{"formula": "TaNbSe5", "sg": "Pm", "xc": "MACE-MPA-0 (machine-learned potential)", "remark": "without LO-TO splitting", "maximum zone-center phonon frequency (no LO-TO splitting) [cm-1]": 208}
{"formula": "HfMoTiO6", "sg": "P3m1", "xc": "MACE-MPA-0 (machine-learned potential)", "remark": "without LO-TO splitting", "maximum zone-center phonon frequency (no LO-TO splitting) [cm-1]": 554}
{"formula": "Pt2ZnAg", "sg": "P4/mmm", "case": "-3% (001) biaxial strain", "xc": "MACE-MPA-0 (machine-learned potential)", "remark": "without LO-TO splitting", "maximum zone-center phonon frequency (no LO-TO splitting) [cm-1]": 185}
{"formula": "Co2Ni5", "sg": "Immm", "xc": "MEAM (force field)", "remark": "without LO-TO splitting", "maximum zone-center phonon frequency (no LO-TO splitting) [cm-1]": 326}
{"formula": "Zn2STe", "sg": "R3m", "case": "+2.25% [0001] uniaxial strain, lateral dimensions fixed", "xc": "PBEsol", "remark": "without LO-TO splitting", "maximum zone-center phonon frequency (no LO-TO splitting) [cm-1]": 289}
{"formula": "In3Al2As3P2", "sg": "R3m", "xc": "PET-OMat-S (machine-learned potential)", "remark": "without LO-TO splitting", "maximum zone-center phonon frequency (no LO-TO splitting) [cm-1]": 410}
{"formula": "TaN (tantalum nitride)", "sg": "Fm-3m", "case": "lattice fixed to that of CrN", "xc": "SevenNet-0 (machine-learned potential)", "remark": "without LO-TO splitting", "maximum zone-center phonon frequency (no LO-TO splitting) [cm-1]": 644}
{"formula": "SiGe7", "sg": "P3m1", "case": "-1.5% uniaxial deformation along [0001]", "xc": "GFN1-xTB (tight binding)", "remark": "without LO-TO splitting", "maximum zone-center phonon frequency (no LO-TO splitting) [cm-1]": 320}
{"formula": "BiRuFe2O6", "sg": "R3", "xc": "SevenNet-l3i5 (machine-learned potential)", "remark": "without LO-TO splitting", "maximum zone-center phonon frequency (no LO-TO splitting) [cm-1]": 546}
{"formula": "anti-CdCl2-type cesium oxide", "sg": "R-3m", "case": "-1.2% (0001) biaxial strain", "xc": "r2SCAN+D3(BJ)", "remark": "without LO-TO splitting", "maximum zone-center phonon frequency (no LO-TO splitting) [cm-1]": 292}
{"formula": "L10 PtZn", "case": "pressurized to 3 GPa", "xc": "CHGNet 0.3.0 (machine-learned potential)", "remark": "doubtful: it relaxed to a cell whose proportions differ from the given one's by over 8%; without LO-TO splitting", "maximum zone-center phonon frequency (no LO-TO splitting) [cm-1]": 134}
{"formula": "wurtzite SiGe", "sg": "P63mc", "case": "+2.4% uniaxial strain along [11-20]", "experiment": "Si0.5Ge0.5 (diamond-type random alloy, Fd-3m): highest zone-centre phonon = 490 cm⁻¹ (film, 300 K, Raman scattering)", "xc": "LDA", "remark": "without LO-TO splitting", "maximum zone-center phonon frequency (no LO-TO splitting) [cm-1]": 409}
{"formula": "NaBiHf2O6", "sg": "P4/mmm", "xc": "PBEsol", "remark": "without LO-TO splitting", "maximum zone-center phonon frequency (no LO-TO splitting) [cm-1]": 802}
{"formula": "rock-salt zirconium nitride", "xc": "PBEsol", "remark": "without LO-TO splitting", "maximum zone-center phonon frequency (no LO-TO splitting) [cm-1]": 501}
{"formula": "α-tin", "experiment": "Sn (alpha-Sn, diamond structure, Fd-3m): highest zone-centre phonon = 197 cm⁻¹ (film, Raman spectroscopy)", "xc": "SevenNet-l3i5 (machine-learned potential)", "remark": "without LO-TO splitting", "maximum zone-center phonon frequency (no LO-TO splitting) [cm-1]": 153}
{"formula": "trigonal Te", "sg": "P3121", "experiment": "highest zone-centre phonon = 140 cm⁻¹ (trigonal, 300 K, Raman scattering)", "xc": "PET-OMat-S+D3(BJ) (machine-learned potential)", "remark": "without LO-TO splitting", "maximum zone-center phonon frequency (no LO-TO splitting) [cm-1]": 134}
{"formula": "CuAl2 (copper dialuminide)", "sg": "Fm-3m", "case": "lattice fixed to that of PtAl2", "xc": "PBEsol", "remark": "without LO-TO splitting", "maximum zone-center phonon frequency (no LO-TO splitting) [cm-1]": 242}
{"formula": "Sc2Ge2Se5", "sg": "P-3m1", "xc": "r2SCAN+rVV10", "remark": "without LO-TO splitting", "maximum zone-center phonon frequency (no LO-TO splitting) [cm-1]": 286}
{"formula": "rock-salt HfC", "sg": "Fm-3m", "xc": "LDA", "remark": "without LO-TO splitting", "maximum zone-center phonon frequency (no LO-TO splitting) [cm-1]": 459}
{"formula": "RuWNiAl", "sg": "F-43m", "xc": "PET-OMat-S (machine-learned potential)", "remark": "without LO-TO splitting", "maximum zone-center phonon frequency (no LO-TO splitting) [cm-1]": 338}
{"formula": "Mg2CuZnO4", "sg": "P4mm", "xc": "SevenNet-l3i5 (machine-learned potential)", "remark": "without LO-TO splitting", "maximum zone-center phonon frequency (no LO-TO splitting) [cm-1]": 519}
{"formula": "HgZnSSe", "sg": "P3m1", "xc": "PET-OMAD-S (machine-learned potential)", "remark": "without LO-TO splitting", "maximum zone-center phonon frequency (no LO-TO splitting) [cm-1]": 310}
{"formula": "high quartz (silica)", "case": "-0.8% (0001) biaxial strain", "experiment": "unstrained SiO2 (rutile (stishovite), P42/mnm): highest zone-centre phonon = 967 cm⁻¹ (Raman scattering)", "xc": "Vashishta (force field)", "remark": "without LO-TO splitting", "maximum zone-center phonon frequency (no LO-TO splitting) [cm-1]": 605}
{"formula": "rock-salt magnesium sulfide", "sg": "Fm-3m", "case": "pressurized to 5 GPa", "experiment": "MgS (Fm-3m) at ambient pressure: highest zone-centre phonon = 240 cm⁻¹ (infrared spectroscopy)", "xc": "r2SCAN+D3(BJ)-ATM", "remark": "without LO-TO splitting", "maximum zone-center phonon frequency (no LO-TO splitting) [cm-1]": 285}
{"formula": "NiAs-type platinum monobismuthide", "xc": "CHGNet 0.3.0 (machine-learned potential)", "remark": "without LO-TO splitting", "maximum zone-center phonon frequency (no LO-TO splitting) [cm-1]": 116}
{"formula": "Li2AuGa", "sg": "F-43m", "case": "pressurized to 5 GPa", "xc": "r2SCAN+SOC", "remark": "without LO-TO splitting", "maximum zone-center phonon frequency (no LO-TO splitting) [cm-1]": 430}
{"formula": "Cd3Al", "sg": "P4/mmm", "case": "lattice fixed to that of Ga3Al", "xc": "PBE", "remark": "doubtful; without LO-TO splitting", "maximum zone-center phonon frequency (no LO-TO splitting) [cm-1]": 261}
{"formula": "BaSc2TiO6", "sg": "Imm2", "xc": "PBEsol", "remark": "without LO-TO splitting", "maximum zone-center phonon frequency (no LO-TO splitting) [cm-1]": 723}
{"formula": "TaMo", "sg": "Pm-3m", "case": "+3.6% shear strain between [001] and [110]", "xc": "EAM (force field)", "remark": "without LO-TO splitting", "maximum zone-center phonon frequency (no LO-TO splitting) [cm-1]": 189}
{"formula": "ZrSiS (zirconium silicon sulfide)", "sg": "P4/nmm", "case": "+1.6% uniaxial deformation along [100]", "experiment": "unstrained ZrSiS (tetragonal PbFCl-type, P4/nmm): highest zone-centre phonon = 347 cm⁻¹ (single crystal, 300 K, Raman spectroscopy)", "xc": "PET-MAD-S 1.6 (machine-learned potential)", "remark": "without LO-TO splitting", "maximum zone-center phonon frequency (no LO-TO splitting) [cm-1]": 322}
{"formula": "4H-SiC", "sg": "P63mc", "case": "+0.75% biaxial strain in the (0001) plane", "experiment": "unstrained SiC (3-layer polytype, F-43m): highest zone-centre phonon = 795 cm⁻¹ (Raman)", "xc": "MEAM (force field)", "remark": "without LO-TO splitting", "maximum zone-center phonon frequency (no LO-TO splitting) [cm-1]": 1196}
{"formula": "h-MgO", "sg": "P63/mmc", "experiment": "MgO (rocksalt, Fm-3m): highest zone-centre phonon = 396 cm⁻¹ (single crystal, 300 K, infrared spectroscopic ellipsometry)", "xc": "rigid-ion Morse (force field)", "remark": "without LO-TO splitting", "maximum zone-center phonon frequency (no LO-TO splitting) [cm-1]": 616}